DFT results

Within MS2, trigonal GeSi5 (P3m1) (+1.5% isotropic strain within the (0001) plane) is found to have a mean atomic volume of 21.0 A^3/atom.

trigonal Al2ScN3 (P3m1) (+1% isotropic strain within the (0001) plane) was studied in DFT-PBE, where its mean atomic volume equals 12.2 A^3/atom.

monoclinic SnHfCl8 (P2) (ε_[100] = -3%, uniaxial) was studied in PET-MAD-S 1.6+D3(BJ) (machine-learned potential), where its mean atomic volume equals 26.7 A^3/atom.

tetragonal MgPb3O4 (P4/mmm) was studied in SevenNet-0 (machine-learned potential), where its mean atomic volume equals 17.6 A^3/atom.

orthorhombic VZr2HfO8 (Pmm2) was studied in MACE-MPA-0 (machine-learned potential), where its mean atomic volume equals 11.2 A^3/atom.

Measurements on MnSr2O3Cl (P4/nmm) find a volume of 15.60 Å³/atom (diffraction). Within DFT (LDA), tetragonal MnSr2O3Cl (P4/nmm) (ferromagnetic (100) sheets with alternating magnetization) is found to have a mean atomic volume of 14.7 A^3/atom.

MAX-phase Ti2CGe was studied in DFT-PBE, where its mean atomic volume equals 13.4 A^3/atom.

Within DFT-PBEsol, rhombohedral GaAlY2O6 (R3) is found to have a mean atomic volume of 11.6 A^3/atom.

rhombohedral Cu2IrReP6 (R-3) (4 GPa) was studied in revPBE, where its mean atomic volume equals 16.0 A^3/atom.

Measurements on Pd2Si (P-62m) at ambient pressure find a volume of 13.94 Å³/atom (diffraction). Within DFT (r2SCAN), hexagonal Pd2Si (P6_3/mmc) (4.5 GPa) is found to have a mean atomic volume of 13.8 A^3/atom.

HfTiO4 (I-4m2) (+1% biaxial strain in the (001) plane) was studied in PBE+U, where its mean atomic volume equals 13.3 A^3/atom.

When Cd2As2O7 (C2/m) is measured, the volume is 13.55 Å³/atom (293 K, diffraction). thortveitite-type Cd2As2O7 (C2/m) was studied in CHGNet 0.3.0 (machine-learned potential), where its mean atomic volume equals 14.5 A^3/atom.

Experiment gives unstrained P4S5 (P21/m) a volume of 23.20 Å³/atom (diffraction). beta-P4S5 (ε_[001] = -0.75%, uniaxial) was studied in PET-OMAD-S+D3(BJ) (machine-learned potential), where its mean atomic volume equals 19.6 A^3/atom.

Within rVV10, tetragonal SnCdO2 (P4/nmm) is found to have a mean atomic volume of 17.0 A^3/atom.

monoclinic Ni2PdPtSi2Ge2 (Pm) was studied in DFT-PBEsol, where its mean atomic volume equals 14.0 A^3/atom.

orthorhombic NiPdGe2 (Pmn2_1) (+1.5% isotropic strain within the (001) plane) was studied in DFT-PBEsol, where its mean atomic volume equals 14.7 A^3/atom.

InGaN2 (P-4m2) (-3% biaxial strain in the (001) plane) was studied in GFN1-xTB (tight binding), where its mean atomic volume equals 14.5 A^3/atom.

Within DFT-PBE, rhombohedral ZnMg6O7 (R-3m) is found to have a mean atomic volume of 9.7 A^3/atom.

Within DFT-PBEsol, hexagonal Al7Co (P-6m2) is found to have a mean atomic volume of 15.2 A^3/atom.

Within PET-OMAD-S (machine-learned potential), ZrTi2FeNi2 (P21/m) is found to have a mean atomic volume of 14.0 A^3/atom.

Within SevenNet-l3i5 (machine-learned potential), Li2TaNbO6 (C2) (-1% biaxial strain in the (100) plane) is found to have a mean atomic volume of 12.4 A^3/atom.

Experiment gives SiO2 (P3121) a volume of 12.58 Å³/atom (diffraction). Within DFT-PBE, fluorite-type SiO2 is found to have a mean atomic volume of 8.1 A^3/atom.

Within PET-OMat-S (machine-learned potential), orthorhombic Ti2ZrBa3O9 (Cmm2) (-0.8% isotropic strain within the (100) plane) is found to have a mean atomic volume of 13.9 A^3/atom.

orthorhombic Sn6Cr2Ti (C222) was studied in DFT-PBE (remark: doubtful), where its mean atomic volume equals 21.2 A^3/atom.

orthorhombic AuCoHfLa (Amm2) was studied in PET-OMat-S (machine-learned potential), where its mean atomic volume equals 21.2 A^3/atom.

Sc3In2N5 (R-3m) was studied in PET-OMAD-S (machine-learned potential), where its mean atomic volume equals 11.7 A^3/atom.

Measurements on unstrained AlSb (F-43m) find a volume of 28.86 Å³/atom (diffraction). Within r²SCAN+D3(BJ)+SOC, AlSb (Cmcm) (-1.5% uniaxial strain along [010]) is found to have a mean atomic volume of 23.7 A^3/atom.

Within GFN1-xTB (tight binding), rhombohedral SnGeSi8C10 (R3m) is found to have a mean atomic volume of 11.6 A^3/atom.

Within DFT-PBE, orthorhombic Cu3Ru3Sc2C2 (Pmmm) is found to have a mean atomic volume of 13.2 A^3/atom.

Within DFT (r2SCAN), orthorhombic SiGe7 (Amm2) (ε_[010] = +2%, uniaxial) is found to have a mean atomic volume of 22.8 A^3/atom.

Within GFN1-xTB (tight binding), monoclinic SnGeSi4N8 (Pm) (ε_[001] = -1.5%, uniaxial) is found to have a mean atomic volume of 11.6 A^3/atom.

Within DFT (LDA), Zr6CN3 (R3) (+0.75% uniaxial strain along [0001]) is found to have a mean atomic volume of 14.1 A^3/atom.